First-principles data

We ran MACE-MPA-0 (machine-learned potential) on KNaSrCaI$_6$ (space group R3) and found that its formation energy from the elements is -1.69 eV atom⁻¹.
We ran SG4 on Nb$_8$Ru (space group I4/mmm) (uniaxial [100] strain of +1%, laterally clamped) and found that its electronic DOS in a window of about ±0.2 eV centered on the Fermi energy is 1.026 states/eV per atom.
We ran SevenNet-0 (machine-learned potential) on Hf$_4$C$_3$O (space group R$\bar{3}$m) and found that its VRH shear modulus G is 108.1 GPa, its E$_{VRH}$ is 279.7 GPa, its second-order elastic constant C$_{11}$ is 384.7 GPa, its second-order elastic constant C$_{12}$ is 161.9 GPa, its second-order elastic constant C$_{13}$ is 150.6 GPa and its second-order elastic constant C$_{33}$ is 344.5 GPa.
When CaCr$_2$In$_4$ (space group I4/mmm) is calculated with PBEsol (remark: not the ground state), the electronic DOS in a window of about ±0.2 eV centered on the Fermi energy is 0.622 states/eV per atom, the spin polarization near the Fermi level is -23.89 %, the VRH shear modulus G is 30.31 GPa, the E$_{VRH}$ is 77.57 GPa, the second-order elastic constant C$_{11}$ is 102.7 GPa and the second-order elastic constant C$_{12}$ is 48.59 GPa.
We ran HISS on BeHg3S4 (space group P-43m) and found that its calculated E$_g$^dir is 1.970 eV and its m$_h$* (harmonic average over directions) is 0.845 m_0.
We ran PBEsol on Zr3VSb2As2 (space group P-6m2) and found that its electronic DOS in a window of about ±0.4 eV centered on the Fermi energy is 0.514 states/eV per atom, its spin polarization near the Fermi level is 25.85 % and its maximum atom-resolved spin moment is 0.986 μB.
When In$_2$AlAs$_3$ (space group I4/mmm) (at the lattice parameters of In$_2$GaAs$_3$) is calculated with TM, the electronic DOS in a window of about ±0.2 eV centered on the Fermi energy is 0.502 states/eV per atom.
When Mg$_4$Ag$_2$Au$_4$InPb (space group P2/m) is calculated with r2SCAN, the electronic DOS in a window of about ±0.4 eV centered on the Fermi energy is 0.270 states/eV per atom.
We ran SevenNet-0 (machine-learned potential) on Y3Co7Pt2 (space group R-3m) (remark: without LO-TO splitting) and found that its top zone-centre optical mode is 242 cm⁻¹.
We ran PBEsol on TiMnPd$_6$ (space group P4/mmm) and found that its formation energy from the elements is -0.45 eV atom⁻¹.
We ran LDA on Tl$_3$ClBr$_2$ (space group P$\bar{3}$m1) (remark: doubtful) and found that its electron band mass is 0.27 m_0.
We ran r2SCAN on Ta2WRu4Co (space group C2/m) and found that its calculated E$_g$ is 0.00 eV.
We ran SCAN on kotulskite (PdTe) (space group P63/mmc) and found that its volume per atom is 21.1 Å³ per atom. As measured, it has a volume of 21.17 Å³/atom (diffraction).
When YTaO4 (space group Cmc21) (+3% uniaxial strain along [001], other dimensions held) is calculated with TASK, the calculated E$_g$ is 4.62 eV. As measured, unstrained YTaO4 (phase not stated) has an optical gap of 5.0 eV (luminescence excitation spectrum).
We ran r2SCAN on GaAlAs2 (space group P3m1) (on the lattice of InAlAs2) and found that its mean nearest-neighbour (NN) spacing is 2.545 angstrom and its mean bond length between the Ga site and its 4 nearest neighbours is 2.554 angstrom.
When Pb$_2$Zn$_3$Te$_5$ (space group R3m) (under 3 GPa pressure) is calculated with r2SCAN, the a-axis length is 4.268 angstrom, the cell parameter along the c axis is 61.62 angstrom, the ρ is 6.399 g/cm³, the mean nearest-neighbour (NN) spacing is 2.686 angstrom and the mean radius of the first coordination shell around the tellurium site is 2.609 angstrom.